Computed values

In the lab, Pt3Fe (Pm-3m) shows a volume of 14.42 Å³/atom (diffraction). PET-OMat-S (machine-learned potential) gives L12 Pt₃Fe (remark: not the ground state) a cell volume per atom of 14.9 Å3/atom.
LDA predicts that SnGe5Si2 (R3m) (-1.5% biaxial strain in the (0001) plane) has a cell volume per atom of 22.0 Å3/atom.
vdW-DF2 gives In₂Hg₃S₆ (P3m1) (+2% uniaxial deformation along [112̄0]) a cell volume per atom of 28.6 Å3/atom.
GGA-PBEsol gives Sn₂SeS (Pmc2₁) a cell volume per atom of 24.5 Å3/atom.
GGA-PBE gives Ta₂ZrMgO₈ (Cm) a cell volume per atom of 13.0 Å3/atom.
GGA-PBEsol predicts that LaAl3C3 (P63/mmc) (at 3 GPa) has a cell volume per atom of 13.0 Å3/atom.
PW91 gives Zn₄MgSe₃Te₂ (R3m) a cell volume per atom of 27.2 Å3/atom.
GGA-PBE gives MoTiSi₄ (Amm2) (+1.6% uniaxial deformation along [100]) a cell volume per atom of 14.4 Å3/atom.
As measured, unstrained Rb2TeCl6 (Fm-3m) has a volume of 29.66 Å³/atom (diffraction). PET-MAD-S 1.6 (machine-learned potential) gives vacancy-ordered double perovskite Rb₂TeCl₆ ((001)-plane biaxial strain: -2.4%) a cell volume per atom of 29.5 Å3/atom.
GGA-PBE predicts that L11 CuPt (R3̄m) (+2% uniaxial deformation along [0001]) has a cell volume per atom of 14.2 Å3/atom.
PET-OMat-S (machine-learned potential) gives ZrSn3S8 (R-3m) a cell volume per atom of 24.3 Å3/atom.
WC gives GaCuOSe (R3m) (at 3 GPa) a cell volume per atom of 15.9 Å3/atom.